Q: What does DFT-PBE give for Pb2TiSnO6 (#225) (remark: doubtful: the cell is unstable against strain in DFT)?
A: The shear modulus (Hill average) is 35.89 GPa, the Young's modulus (Hill average) is 100.1 GPa, the elastic constant C11 is 262.9 GPa, the elastic constant C12 is 106.8 GPa, the elastic constant C44 is 20.06 GPa and the Poisson's ratio (Hill average) is 0.395.

Task: estimate the DFT-PBE result for GeSi5N8 (Pm) (remark: doubtful).
Answer: energy of formation -0.9 eV/atom

Task: estimate the LAK result for TiTaW2 (#164) (+2% strain along [11-20], no Poisson relaxation).
Answer: density of states within about 0.4 eV of the Fermi level 0.985 states/eV per atom, energy relative to the unstrained cell 6.105 meV/atom and uniaxial stress, positive in tension 5.996 GPa

Q: What does DFT-PBEsol give for tetragonal PbTiO3 (remark: doubtful)?
A: The lattice constant c is 4.190 Å.
Experiment gives it a = 3.902, c = 4.156 Å (tetragonal perovskite, single crystal, 298 K, neutron diffraction).

Task: estimate the DFT-PBEsol result for Sb2O (#64) (at 6 GPa).
Answer: density of states within about 0.4 eV of the Fermi level 0.174 states/eV per atom

Task: estimate the EAM (force field) result for W3Ag (#10) (remark: without LO-TO splitting).
Answer: top optical phonon 220 cm-1

Task: estimate the DFT-r2SCAN result for Na2Hf3Cl8 (#160) (biaxial ε∥ = +3%, (11-20) plane).
Answer: lattice constant a 7.184 Å, lattice constant c 21.34 Å, density 4.624 g/cm³, mean distance to the nearest neighbour 2.620 Å, shortest distance from Cl to its first shell of neighbours 2.526 Å and longest distance from Cl to its first shell of neighbours 2.901 Å

Task: estimate the DFT-PBE result for MgCdZn2O4 (#6) (remark: doubtful).
Answer: hole mass (harmonic mean over directions) 1.114 m_e

Q: What does r²SCAN+rVV10 give for WReS3Se (P3m1)?
A: The volume is 18 Å³/atom.

Task: estimate the PBE0 result for SnSi4C5 (#119).
Answer: computed band gap 2.6 eV

Task: estimate the vdW-DF-cx result for HfZr2GeO8 (P-4m2) (at 8 GPa).
Answer: computed smallest direct gap 1.195 eV

Task: estimate the DFT (LDA) result for In3PAs2 (#156).
Answer: energy of formation -0.2 eV/atom

Q: What does DFT-PBE give for ZrTi3O8 (#115)?
A: The lowest optical phonon at the zone centre (negative if imaginary) is -125.3 cm⁻¹, the mean electronic relative permittivity is 6.095, the long-wavelength refractive index (mean over directions) is 2.469 and the birefringence (extraordinary less ordinary index) is -0.141.

Q: What does DFT-PBEsol give for ScRuFe2O6 (#146)?
A: The volume is 10 Å³/atom.

Q: What does DFT-PBEsol give for NiPd3Ge4 (#6) (biaxial ε∥ = -1.2%, (001) plane)?
A: The volume is 15 Å³/atom.

Task: estimate the DFT-r2SCAN result for Mg3SiGe2N6 (P31c) (remark: doubtful: it includes the strain energy of another functional's geometry).
Answer: energy relative to the P31m order with 67% unlike pairs 3.036 meV/atom

Task: estimate the GLLB-SC result for TeMoO6 (#127) (at 15 GPa) (remark: doubtful).
Answer: mean electron mass 0.30 m_e

Task: estimate the PET-MAD-S 1.6 (machine-learned potential) result for a sheet of SnPtSe4 (-3% biaxial strain in its plane).
Answer: energy relative to the unstrained cell 20.99 meV/atom and mean in-plane stress, positive in tension -2.811 N/m

Q: What does DFT-PBE give for SiO2 (#15) (remark: doubtful)?
A: The hole mass (harmonic mean over directions) is 2.425 m_e.

Q: What does SevenNet-l3i5 (machine-learned potential) give for VGeSn (#43)?
A: The volume is 18 Å³/atom.

Task: estimate the PBE+U result for Sr3PdMnO6 (#167).
Answer: volume 14 Å³/atom

Q: What does DFT-HSE06 give for tetragonal SrHfO3?
A: The computed smallest direct gap is 5.632 eV.
When SrHfO3 (Pnma) is measured, the band gap is 6.1 eV (film, spectroscopic ellipsometry).

Q: What does PBE0@PBE give for Hf2SnSiO8 (I-4m2) (+1.5% biaxial strain in the (100) plane)?
A: The computed band gap is 5.7 eV.

Task: estimate the DFT-PBEsol result for Ca2CrO4 (#139).
Answer: net moment 0.3 μB/atom

Q: What does DFT-PBEsol give for A15 Mo3Si (Pm-3n)?
A: The volume is 14 Å³/atom.
Experiment gives Mo3Si (Pm-3n) a volume of 14.64 Å³/atom (diffraction).

Task: estimate the DFT-PBE result for a two-dimensional (2D) nanosheet of WSSe.
Answer: mean distance to the nearest neighbour 2.475 Å, height between the outermost atoms 3.318 Å, lattice constant a 3.238 Å and mean distance from the W site to its 6 nearest neighbours 2.501 Å

Q: What does DFT (LDA) give for hexagonal NiTe?
A: The lowest optical phonon at the zone centre (negative if imaginary) is 107.0 cm⁻¹.

Q: What does DFT-PBE give for Cd4ZnTe5 (#44) (-4.5% (001) biaxial strain, out-of-plane dimension fixed)?
A: The computed smallest direct gap is 0.852 eV.
As measured, Cd0.8Zn0.2Te (alloy, F-43m) has an optical gap of 1.57 eV (300 K, transmission cut-on energy, optical transmission).

Q: What does DFT (LDA) give for CdCl2-type NiCl2 (+2% (0001) biaxial strain, out-of-plane dimension fixed) (remark: without LO-TO splitting)?
A: The top optical phonon is 274 cm-1.

Task: estimate the DFT (LDA) result for ZrWS4 (P-6m2) (+1% biaxial strain in the (0001) plane).
Answer: computed band gap 0.0 eV

Q: What does PBEsol+U give for Ca2TiGeO6 (#146) (remark: doubtful)?
A: The hole mass (harmonic mean over directions) is 2.634 m_e.

Q: What does PW91 give for Sr2TiSnO6 (#25) (at 2.5 GPa)?
A: The mean electron mass is 0.97 m_e.